DFT (r2SCAN) run on post-perovskite MgGeO3 in Cmcm finished: theoretical E_g = 3.61 eV [experiment: MgGeO3 (Pbca): optical gap 5.68 eV (polycrystal, 295 K, diffuse reflectance)]
WC run on Nb₈Al in I4/mmm, #139, in the Nb₈In lattice finished: theoretical E_g = 0.00 eV
DFT-PBEsol run on Pd₃In₂Sn₃ in R3̄m, #166, at p = 20 GPa finished: theoretical E_g = 0.00 eV
DFT-PBEsol run on CdAuP in P6₃/mmc, #194, in the CaAuP lattice finished: theoretical E_g = 0.00 eV
HSE12 run on AuAg₄ in Immm, #71 finished: theoretical E_g = 0.00 eV
DFT-PBEsol run on IrPt₄Ag₃ in P3m1, #156 finished: theoretical E_g = 0.00 eV
WC run on B2SbAs in Cm, Cm order with 44% unlike pairs finished: theoretical E_g = 0.57 eV
DFT-PBEsol run on Ga₂AlB₂P₅ in R3m, #160, ordered R3m structure with 14% unlike-atom pairs finished: theoretical E_g = 0.51 eV
hybrid DFT (HSE06) run on Zr₂TiNi₄Si₄ in Imm2, #44 finished: theoretical E_g = 0.00 eV
r²SCAN+rVV10 run on Ge4SiC3 in Pmm2, at 4 GPa finished: theoretical E_g = 0.00 eV
vdW-DF3-opt1 run on Ca4Zn2N2BiSb in P4/mmm, P4/mmm order with 0% unlike pairs finished: theoretical E_g = 0.00 eV
DFT (LDA) run on MgLaNO in Pca2₁, #29 finished: theoretical E_g = 1.46 eV
DFT (r2SCAN) run on Co₃CuNi₄ in P2/m, #10 finished: theoretical E_g = 0.00 eV
rVV10 run on C2H8ClNOGe in P-1, at 1.5 GPa finished: theoretical E_g = 3.57 eV
HSE06+D3(BJ) run on Ta₂WTiSe₈ in P6̄m2, #187 finished: theoretical E_g = 0.00 eV
DFT (r2SCAN) run on MoCr4Al in F-43m, -0.75% uniaxial strain along [110] finished: theoretical E_g = 0.00 eV
evGW@r²SCAN run on RbKP6 in I422 finished: theoretical E_g = 3.10 eV
MVS run on ordered MnGa₀.₂₅Al₀.₇₅ in Pmmm, #47, spin polarisation off finished: theoretical E_g = 0.00 eV
sX-LDA run on C₁₆H₃₀Si₂ in P1̄, #2 finished: theoretical E_g = 4.49 eV
hybrid DFT (HSE06) run on HfAuCu4 in F-43m finished: theoretical E_g = 0.00 eV
HSEsol run on Cr₂BiTe₆ in P3̄1m, #162 finished: theoretical E_g = 0.00 eV
hybrid DFT (HSE06) run on CdTlN₃O₆ in R3, #146 finished: theoretical E_g = 3.93 eV
M08-SO run on ordered Mg₀.₅Cd₀.₂₅Zn₀.₂₅Te in I4̄2m, #121, (001) in-plane biaxial strain of -1% finished: theoretical E_g = 3.66 eV
DD-r²SCANH run on Fr₃YLu₂S₆ in C2/m, #12, at p = 2 GPa finished: theoretical E_g = 3.58 eV
rMS-RPBEl run on CoTaMo₄ in Cmmm, #65, in the TiTaMo₄ lattice finished: theoretical E_g = 0.00 eV
SCAN0 run on ordered Mg₀.₂₅Zn₀.₇₅Se in Cm, #8 finished: theoretical E_g = 3.49 eV
hybrid DFT (HSE06) run on LaIr₂Sn₂ in I4/mmm, #139 finished: theoretical E_g = 0.00 eV
r²SCAN+SOC run on AgAuIn₄ in P6̄m2, #187 finished: theoretical E_g = 0.00 eV
hybrid DFT (HSE06) run on Mg₃RuPd₂InPb₂ in Amm2, #38 finished: theoretical E_g = 0.00 eV
HSE06+D3(BJ) run on C₄N₅S₃ in P1̄, #2, at p = 4 GPa finished: theoretical E_g = 0.00 eV
HSE06+D3 run on Sn6H16O4P2 in P-1 finished: theoretical E_g = 3.64 eV
PBEsol+DMFT run on Na₂TiWN₄ in I4̄, #82 finished: theoretical E_g = 3.24 eV